Simulation summary

Ruddlesden-Popper Ba₂ZrO₄ by r2SCAN meta-GGA => D_calc 6.016 g/cm3, average nearest-neighbor distance ⟨d_NN⟩ 2.256 Å, lattice constant a 4.197 Å, unit cell dimension c 13.47 Å, mean Zr-site bond distance (CN = 6) 2.106 Å [experiment: a = 4.205, c = 13.587 Å (diffraction)]